hcp Zn [P63/mmc, no. 194] by vdW-DF-C09 -> volume 13.3 A^3/atom; vs experimental value: volume 15.21 Å³/atom (diffraction)
TaNbCN [Pmm2, no. 25] by SevenNet-0 (machine-learned potential) -> volume 11.4 A^3/atom
H2PbFe2As2O10 [C2/m, no. 12], biaxial ε_∥ = -3%, (100) plane by DFT-PBE -> volume 11.6 A^3/atom; vs experimental value: unstrained H2PbFe2As2O10 (C2/m): volume 11.50 Å³/atom (diffraction)
AgCuCoSn [F-43m, no. 216] by DFT (LDA) -> volume 14.2 A^3/atom